DFT results

monoclinic Zn2MgO3 (space group Cc, #9) / DD-r2SCANH / theoretical band gap: 4.47 eV; vs observed: Zn2MgO3 (alloy, P63mc): band gap 3.99 eV (film, optical transmission)
ZnHg4Se4Te (space group I-4m2) / HSE06 / theoretical band gap: 0.00 eV
orthorhombic Ga2O3 (space group Pbcn, #60), ε_biax = +2% in the (100) plane, all other strains zero / PBEsol / theoretical band gap: 2.05 eV; vs observed: unstrained Ga2O3 (monoclinic, C2/m): band gap 4.9 eV
trigonal MgGeSe2 (space group P-3m1, #164) / PBEsol / theoretical band gap: 0.75 eV
half-Heusler FeNbSb, -3% (001) biaxial strain / LDA / theoretical band gap: 0.41 eV; vs observed: unstrained FeNbSb (F-43m): band gap 0.41 eV (room-temperature FTIR reflectance)
trigonal Ga3Cu2 (space group P-3m1, #164), ε = +2.25% along [0001], all other strain components zero / HSE06 / theoretical band gap: 0.00 eV
tetragonal NbScGe (space group P4/nmm, #129) / TM / theoretical band gap: 0.00 eV
trigonal IrAgK2Cl6 (space group P-3m1, #164) / r2SCAN / theoretical band gap: 2.18 eV
orthorhombic ordered Rb0.75K0.25I (space group Cmmm, #65), -1% (001) biaxial strain / rVV10 / theoretical band gap: 3.43 eV
cubic PtRb2Br6 (space group Fm-3m, #225), lattice parameters set to Rb2PtCl6 values / GLLB-SC / theoretical band gap: 1.93 eV
monoclinic CsNO2 (space group Cm, #8) / HSE06 / theoretical band gap: 4.53 eV
orthorhombic GeAl2O4 (space group Ama2, #40) / HSE06 / theoretical band gap: 5.32 eV
tetragonal Mn4Ce4SiGe3 (space group I4mm, #107), external pressure of 20 GPa / optB88-vdW / theoretical band gap: 0.00 eV
MgZnS2 (space group Pmc21) / HSE06 / theoretical band gap: 3.90 eV
orthorhombic Ga3BP3Sb (space group Amm2, #38), lattice parameters set to Al3BP3Sb values / GW (G0W0@PBE) / theoretical band gap: 1.41 eV
tetragonal AlCuTe2 (space group I-42d, #122), ε_biax = -2.4% in the (001) plane, all other strains zero / TASK / theoretical band gap: 2.26 eV; vs observed: unstrained AlCuTe2 (I-42d): band gap 2.06 eV
VInO4-V, +0.75% (100) biaxial strain / HSE06 / theoretical band gap: 2.99 eV
monoclinic ordered Ti2Mg0.25Cd0.75 (space group C2/m, #12) / HSE06 / theoretical band gap: 0.00 eV
monoclinic AlInAu2S2Se2 (space group C2, #5), -3% (010) biaxial strain / LMBJ / theoretical band gap: 2.31 eV
bixbyite Al2O3 / mBJ / theoretical band gap: 7.43 eV; vs observed: Al2O3 (R-3c): band gap 9.0 eV
trigonal Zn2PtTi3 (space group P-3m1, #164) / HSE06 / theoretical band gap: 0.00 eV
monoclinic Pb4ZrHf3Y4 (space group C2/m, #12), lattice parameters set to Y4Hf3ZrSb4 values / r2SCAN / theoretical band gap: 0.00 eV
monoclinic BiSbSeTe2 (space group P2/m, #10), -1.5% [010] uniaxial strain / rVV10 / theoretical band gap: 0.00 eV
tetragonal ZnAuPtTi (space group I-4m2, #119) / HISS+SOC / theoretical band gap: 0.00 eV
Ag2InGaTe4 (space group I-4), at 2 GPa / GW (G0W0@HSE06) / theoretical band gap: 1.48 eV; vs observed: AgGa0.5In0.5Te2 (alloy, I-42d): band gap 1.12 eV (film, 295 K, optical absorption edge)
monoclinic Nb2BaO6 (space group C2/m, #12) / evGW0@r2SCAN / theoretical band gap: 5.73 eV; vs observed: Nb2BaO6 (C2221): band gap 3.77 eV (powder, diffuse reflectance)
trigonal B4P3Sb (space group P3m1, #156), +1% [1-100] uniaxial strain / HSE06 / theoretical band gap: 0.58 eV
TiAgGa (space group P4/nmm) / HSE06 / theoretical band gap: 0.00 eV
rock-salt ZrC (space group Fm-3m, #225), ε = +2% along [111], all other strain components zero / HSE06 / theoretical band gap: 0.00 eV
orthorhombic Ga3Cd2LiSc6 (space group Immm, #71) / HSE06 / theoretical band gap: 0.00 eV
hexagonal Ag2Pt3Ba (space group P6/mmm, #191) / LDA / theoretical band gap: 0.00 eV
Ta3WMo2 (space group P4/mmm) / HSE06 / theoretical band gap: 0.00 eV